{"formula": "BaSrHgSb₂", "sg": "Cmc2₁, No. 36", "xc": "MACE-MPA-0 (machine-learned potential)", "E_form [eV atom⁻¹]": -0.82}
{"formula": "ordered In₀.₄Al₀.₆N", "sg": "R3̄m, No. 166", "case": "uniaxial strain ∥ [112̄0]: +1%", "xc": "PET-OMAD-S (machine-learned potential)", "strain energy Es [meV atom⁻¹]": 1.031, "uniaxial stress (tension positive) [GPa]": 3.346}
{"formula": "In₂S₃", "sg": "C2/m, No. 12", "xc": "r²SCAN+D3(BJ)", "lowest ω_opt(Γ) (< 0 if imaginary) [1/cm]": -48.92}
{"formula": "Be2Si2P3As", "sg": "C2", "xc": "PBEsol", "remark": "doubtful", "static relative permittivity": 11.1}
{"formula": "CsCdClBr₂", "sg": "P2₁/m, No. 11", "xc": "PBEsol", "K0 [GPa]": 18}
{"formula": "La₂CoSn", "sg": "R3m, No. 160", "xc": "PET-OMat-S (machine-learned potential)", "remark": "without LO-TO splitting", "highest phonon wavenumber at q = 0 (without LO–TO splitting) [1/cm]": 187}
{"formula": "HgO₂", "sg": "Pa3̄, No. 205", "xc": "r²SCAN", "lattice parameter a [Å]": 5.488, "density [g/cm³]": 9.347, "mean nearest-neighbour (NN) spacing [Å]": 1.773}
{"formula": "ordered Sr₀.₅Ca₀.₅O", "sg": "R3̄m, No. 166", "case": "-3% (112̄0) biaxial strain", "xc": "r²SCAN", "lattice parameter c [Å]": 16.81, "density [g/cm³]": 4.440, "mean nearest-neighbour (NN) spacing [Å]": 2.392, "shortest Ca nearest-neighbour distance [Å]": 2.363, "longest Ca–X distance (X = first-shell neighbor) [Å]": 2.444, "εzz (z normal to the (112̄0) plane) [%]": 2.069}
{"formula": "Hg₇Se₃Te₄", "sg": "R3m, No. 160", "xc": "Stillinger-Weber (force field)", "lowest ω_opt(Γ) (< 0 if imaginary) [1/cm]": 16.69}
{"formula": "InAl3As2Sb2", "sg": "R3m", "case": "at 1.5 GPa", "xc": "r²SCAN", "lowest ω_opt(Γ) (< 0 if imaginary) [1/cm]": 41.49}
{"formula": "ZrSe₂", "sg": "Pbca, No. 61", "xc": "r²SCAN", "remark": "without LO-TO splitting", "highest phonon wavenumber at q = 0 (without LO–TO splitting) [1/cm]": 264}
{"formula": "RuPdInGa", "sg": "Pmmm, No. 47", "xc": "HSE06", "remark": "doubtful: it includes the strain energy of another functional's geometry", "E_form [eV atom⁻¹]": -0.49}
{"formula": "Ga₂Al₃PAs₄", "sg": "R3m, No. 160", "xc": "TASK", "theoretical smallest valence-to-conduction band gap at the same k-point [eV]": 2.315}
{"formula": "Ti2Ag", "sg": "I4/mmm", "case": "-2% uniaxial strain along [100]", "xc": "PBEsol", "remark": "without LO-TO splitting", "highest phonon wavenumber at q = 0 (without LO–TO splitting) [1/cm]": 293}
{"formula": "B₃PAsSb", "sg": "Imm2, No. 44", "case": "at p = 6 GPa", "xc": "PET-MAD-S 1.6 (machine-learned potential)", "lattice thermal conductivity (κxx + κyy + κzz)/3 at room temperature [W m⁻¹ K⁻¹]": 214.6, "direction-averaged lattice contribution to the thermal conductivity at room temperature with every element isotopically pure [W m⁻¹ K⁻¹]": 254.8}
{"formula": "MoZnAl₂", "sg": "I4̄m2, No. 119", "xc": "PET-OMat-S (machine-learned potential)", "K0 [GPa]": 135}
{"formula": "Fr6Se2IBr", "sg": "P-6m2", "xc": "PBEsol", "theoretical energy band gap [eV]": 1.41}
{"formula": "RbKSb₂S₄", "sg": "C2, No. 5", "xc": "HSE06", "remark": "without LO-TO splitting", "highest phonon wavenumber at q = 0 (without LO–TO splitting) [1/cm]": 350}
{"formula": "Mn2CoSn", "sg": "F-43m", "case": "-2% biaxial strain in the (111) plane", "xc": "optB88-vdW", "remark": "doubtful: the run may have ended in a false, metastable or unconverged electronic or spin state", "magnetic moment per atom [μB per atom]": 1.82, "experiment": "unstrained Mn2CoSn (F-43m): saturation moment per atom 0.745 μB (polycrystal, 5 K, SQUID)"}
{"formula": "Cs2ThAu2Se4", "sg": "C2/m", "case": "on the lattice of Rb2ThAu2Se4", "xc": "HSE06", "theoretical smallest valence-to-conduction band gap at the same k-point [eV]": 1.600}
{"formula": "MgZn₅Se₂Te₄", "sg": "P3m1, No. 156", "xc": "PET-OMAD-S (machine-learned potential)", "volume [Å^3/atom]": 26.8}
{"formula": "P₂O₃", "sg": "Fdd2, No. 43", "xc": "PET-OMAD-S (machine-learned potential)", "volume [Å^3/atom]": 17.8, "experiment": "P2O3 (P21/m): volume 16.60 Å³/atom (diffraction)"}
{"formula": "NbSe2Cl2", "sg": "C2/m", "xc": "rVV10", "E_form [eV atom⁻¹]": -1.03}
{"formula": "Mn2FeSn", "sg": "F-43m", "xc": "HSE06", "remark": "without LO-TO splitting", "highest phonon wavenumber at q = 0 (without LO–TO splitting) [1/cm]": 196}
{"formula": "Cd2Hg3S3Se2", "sg": "Imm2", "case": "+2.4% biaxial strain in the (001) plane", "xc": "r²SCAN", "volume [Å^3/atom]": 27.4}
{"formula": "RbNaCdS₂", "sg": "I4̄m2, No. 119", "xc": "HSE06", "theoretical smallest valence-to-conduction band gap at the same k-point [eV]": 2.573}
{"formula": "Ru₂PdPtO₈", "sg": "Immm, No. 71", "xc": "r²SCAN+rVV10", "N(E) within ~0.4 eV of EF [states/eV per atom]": 0.572}
{"formula": "CrAu₅", "sg": "Pmmm, No. 47", "xc": "HSE06", "volume [Å^3/atom]": 17.3}
{"formula": "GdGaO3", "sg": "R3c", "xc": "r²SCAN", "polycrystalline longitudinal elastic wave velocity vl [km/s]": 5.648, "polycrystalline transverse sound velocity [km/s]": 3.129, "Debye temperature derived from elastic moduli [K]": 463.9}
{"formula": "Mg₄Zn₂S₄TeSe", "sg": "Cm, No. 8", "case": "shear strain of +4.5% between the [001] and [010] directions", "xc": "PET-OMat-S (machine-learned potential)", "strain energy Es [meV atom⁻¹]": 2.628, "shear stress component [GPa]": 0.774}
{"formula": "PdCu₃", "sg": "Pmm2, No. 25", "xc": "PBEsol", "theoretical energy band gap [eV]": 0.00, "experiment": "PdCu3 (Fm-3m): band gap 0 eV (a metal, no gap)"}
{"formula": "MgPd₃Ag₂", "sg": "P3̄m1, No. 164", "xc": "GAM", "N(E) within ~0.2 eV of EF [states/eV per atom]": 0.208}